{"compound": "Cd2SeTe", "space_group": "R-3m", "method": "GGA-PBEsol", "volume [Å³/atom]": 24.7}
{"compound": "ZrMoN2", "space_group": "P4/mmm", "method": "PET-OMat-S (machine-learned potential)", "lowest optical phonon at the zone centre (negative if imaginary) [cm⁻¹]": -160.6}
{"compound": "ZnSiO3", "space_group": "Imm2", "system": "started as Imm2", "method": "r²SCAN+rVV10", "mean electron effective mass [m_e]": 0.36}
{"compound": "HfZrN2", "space_group": "P-6m2", "system": "P-6m2 order with 50% unlike pairs", "method": "GGA-PBE", "remark": "doubtful: the k-mesh, or the interpolation on it, may be too coarse", "density of states within about 0.4 eV of the Fermi level [states/eV per atom]": 0.251}
{"compound": "Ag3Na3K2Se4", "space_group": "Cm", "method": "AM05", "volume [Å³/atom]": 28.1}
{"compound": "ZrGeO4", "space_group": "I4_1/a", "method": "GLLB-SC", "calculated band gap [eV]": 6.84}
{"compound": "LiBiO2", "space_group": "P63/mmc", "method": "GGA-PBE", "formation energy [eV/atom]": -1.35}
{"compound": "wurtzite MgTe", "system": "-1% biaxial strain parallel to (0001)", "expt.": "unstrained MgTe (β, wurtzite, P63mc): band gap = 3.49 eV (direct)", "method": "GW (G0W0@PBE)", "calculated band gap [eV]": 3.61}
{"compound": "cubic ZrPbO3", "method": "HSEsol", "calculated band gap [eV]": 3.40}
{"compound": "Nb2Ti2ZrN5", "space_group": "R3m", "method": "PET-OMat-S (machine-learned potential)", "formation energy [eV/atom]": -1.43}
{"compound": "Mn2TiAs", "space_group": "I4_1/amd", "method": "GGA-PBE", "net magnetic moment [μB/atom]": 0.00}
{"compound": "SnS2", "space_group": "Fd-3m", "system": "uniaxial strain ∥ [111]: +0.8%", "expt.": "unstrained SnS2 (P-3m1): band gap = 2.14 eV (300 K, optical absorption)", "method": "GGA-PBE", "calculated band gap [eV]": 1.13}